Calculated properties

| crystal | space group | system | functional | result | observed |
|---|---|---|---|---|---|
| titanium cobalt silicide (TiCoSi) | P-62m | - | PBEsol | cell length a 5.964 Å; lattice parameter c 3.687 Å; ρ_calc 5.917 g/cm3; average nearest-neighbour interatomic distance 2.393 Å; shortest bond length from Co to its first coordination sphere 2.308 Å; longest Co–X distance (X = first-shell neighbor) 2.908 Å | - |
| Al3 B1 N6 Sc2 | Cm | - | PBE | cell length a 11.12 Å; b-axis length 3.196 Å; lattice parameter c 7.389 Å; ρ_calc 3.388 g/cm3; average nearest-neighbour interatomic distance 1.829 Å; β angle of the conventional unit cell 97.25 deg | - |
| Se3 Te5 W4 | P3m1 | +1.6% biaxial strain parallel to (0001) | rev-vdW-DF2 | cell length a 3.501 Å; lattice parameter c 27.22 Å; ρ_calc 9.251 g/cm3; average nearest-neighbour interatomic distance 2.657 Å; shortest bond length from W to its first coordination sphere 2.579 Å; longest W–X distance (X = first-shell neighbor) 2.740 Å | - |
| Pd-Au-Cu-Sn compound PdAu4Cu3Sn4 | C2/m | external pressure of 6 GPa | r2SCAN | cell length a 5.686 Å; b-axis length 12.91 Å; lattice parameter c 5.699 Å; ρ_calc 12.40 g/cm3; average nearest-neighbour interatomic distance 2.667 Å; shortest bond length from Au to its first coordination sphere 2.630 Å | - |
| Sc1 Se2 Te2 V1 | P-6m2 | +1% biaxial strain parallel to (0001) | PBE+D3(BJ) | cell length a 3.459 Å; lattice parameter c 13.56 Å; ρ_calc 6.013 g/cm3; average nearest-neighbour interatomic distance 2.713 Å; shortest bond length from Sc to its first coordination sphere 2.898 Å; longest Sc–X distance (X = first-shell neighbor) 2.898 Å | - |
| Mo3 Re1 S7 Se1 | P3m1 | -2% biaxial strain parallel to (0001) | PBE+D3(BJ) | cell length a 3.105 Å; lattice parameter c 24.34 Å; ρ_calc 6.351 g/cm3; average nearest-neighbour interatomic distance 2.401 Å; shortest bond length from Re to its first coordination sphere 2.398 Å; longest Re–X distance (X = first-shell neighbor) 2.401 Å | - |
| Al2 As2 In3 Sb3 | Imm2 | uniaxial strain ε = -1% along [001] | PBE | cell length a 4.450 Å; b-axis length 4.471 Å; lattice parameter c 31.12 Å; ρ_calc 4.900 g/cm3; average nearest-neighbour interatomic distance 2.669 Å; shortest bond length from In to its first coordination sphere 2.692 Å | - |
| hafnium titanium iridium silicide (HfTiIr2Si4) | Pm | external pressure of 1.5 GPa | r2SCAN | cell length a 4.675 Å; b-axis length 3.864 Å; lattice parameter c 6.460 Å; ρ_calc 10.29 g/cm3; average nearest-neighbour interatomic distance 2.411 Å; shortest bond length from Hf to its first coordination sphere 2.456 Å | - |
| hafnium tantalum carbide (HfTa2C3) | Immm | +0.75% biaxial strain parallel to (001) | PBEsol | cell length a 3.201 Å; b-axis length 4.521 Å; lattice parameter c 9.487 Å; ρ_calc 13.95 g/cm3; average nearest-neighbour interatomic distance 2.242 Å; shortest bond length from Ta to its first coordination sphere 2.239 Å | - |
| tantalum tungsten molybdenum sulfide (Ta2WMoS8) | Pmm2 | - | r²SCAN+D3(BJ) | cell length a 3.254 Å; b-axis length 12.22 Å; lattice parameter c 5.646 Å; ρ_calc 6.646 g/cm3; average nearest-neighbour interatomic distance 2.422 Å; shortest bond length from S to its first coordination sphere 2.415 Å | - |
| cesium silver oxide (CsAg3O2) | P-3m1 | +0.8% biaxial strain parallel to (0001) | PBE | cell length a 5.847 Å; lattice parameter c 5.662 Å; ρ_calc 4.838 g/cm3; average nearest-neighbour interatomic distance 2.363 Å; shortest bond length from Cs to its first coordination sphere 3.737 Å; longest Cs–X distance (X = first-shell neighbor) 4.070 Å | - |
| O2 Si1 | Ima2 | - | PBEsol | cell length a 9.875 Å; b-axis length 8.572 Å; lattice parameter c 5.118 Å; ρ_calc 1.842 g/cm3; average nearest-neighbour interatomic distance 1.616 Å; shortest interatomic distance involving Si 1.610 Å | O2 Si1 (hexagonal): density = 2650 kg/m³ (298 K) |
| strontium aluminum zirconium oxide (SrAl2ZrO6) | P4/mmm | - | r2SCAN | cell length a 3.683 Å; lattice parameter c 7.376 Å; ρ_calc 5.456 g/cm3; average nearest-neighbour interatomic distance 1.979 Å; shortest bond length from Al to its first coordination sphere 1.818 Å; longest Al–X distance (X = first-shell neighbor) 1.870 Å | - |
| cadmium zinc sulfide (CdZnS2) | P3m1 | - | PBEsol | cell length a 3.937 Å; lattice parameter c 26.13 Å; ρ_calc 4.580 g/cm3; average nearest-neighbour interatomic distance 2.382 Å; shortest bond length from Zn to its first coordination sphere 2.315 Å; longest Zn–X distance (X = first-shell neighbor) 2.381 Å | - |
| palladium nickel silicide (PdNi3Si4) | Pm | -1% biaxial strain parallel to (100) | PBE | cell length a 5.371 Å; b-axis length 3.337 Å; lattice parameter c 5.737 Å; ρ_calc 6.376 g/cm3; average nearest-neighbour interatomic distance 2.317 Å; shortest bond length from Si to its first coordination sphere 2.256 Å | - |
| hafnium rhodium germanide (HfRhGe) | P-62m | +1.5% biaxial strain parallel to (0001) | r2SCAN | cell length a 6.670 Å; lattice parameter c 3.839 Å; ρ_calc 11.92 g/cm3; average nearest-neighbour interatomic distance 2.618 Å; shortest bond length from Ge to its first coordination sphere 2.541 Å; longest Ge–X distance (X = first-shell neighbor) 2.820 Å | unstrained HfRhGe (P-62m): a = 6.591, c = 3.882 Å (X-ray powder diffraction) |
| Ge1 Si4 Sn3 | Cmm2 | - | r2SCAN | cell length a 8.237 Å; b-axis length 8.346 Å; lattice parameter c 5.931 Å; ρ_calc 4.407 g/cm3; average nearest-neighbour interatomic distance 2.488 Å; shortest bond length from Ge to its first coordination sphere 2.456 Å | - |
| Ag3Al5 | P4/mmm | +2% biaxial strain in the (001) plane | r2SCAN | cell length a 4.129 Å; lattice parameter c 7.959 Å; ρ_calc 5.612 g/cm3; average nearest-neighbour interatomic distance 2.862 Å; shortest bond length from Al to its first coordination sphere 2.857 Å; longest Al–X distance (X = first-shell neighbor) 2.920 Å | - |
| samarium iron oxide (Sm3FeO6) | Cmc2_1 | - | PBE+U | cell length a 9.133 Å; b-axis length 11.45 Å; lattice parameter c 5.595 Å | - |
| hafnium zirconium oxide (HfZrO4) | P-4m2 | - | PBEsol | cell length a 3.569 Å; lattice parameter c 5.154 Å; ρ_calc 8.440 g/cm3; average nearest-neighbour interatomic distance 2.067 Å; shortest interatomic distance involving Zr 2.073 Å | - |
| Ta-Ru-Al compound Ta3Ru8Al | R3m | - | PBEsol | cell length a 5.037 Å; lattice parameter c 24.58 Å; ρ_calc 12.71 g/cm3; average nearest-neighbour interatomic distance 2.640 Å | - |
| Cd2 S1 Se1 | P3m1 | uniaxial strain ε = +1.5% along [11-20] | PBEsol | cell length a 4.198 Å; lattice parameter c 13.67 Å; ρ_calc 5.287 g/cm3; average nearest-neighbour interatomic distance 2.559 Å; shortest bond length from S to its first coordination sphere 2.523 Å; longest S–X distance (X = first-shell neighbor) 2.552 Å | - |
| Pb8 S3 Se5 | Pm | -1.6% biaxial strain parallel to (001) | rev-vdW-DF2 | cell length a 4.237 Å; b-axis length 8.472 Å; lattice parameter c 12.26 Å; ρ_calc 8.110 g/cm3; average nearest-neighbour interatomic distance 2.968 Å; shortest bond length from Pb to its first coordination sphere 2.931 Å | - |
| InGaSeTe | R3m | - | PBE+D3(BJ) | cell length a 4.059 Å; lattice parameter c 24.85 Å; ρ_calc 5.494 g/cm3; average nearest-neighbour interatomic distance 2.646 Å; shortest bond length from Se to its first coordination sphere 2.670 Å; longest Se–X distance (X = first-shell neighbor) 2.670 Å | - |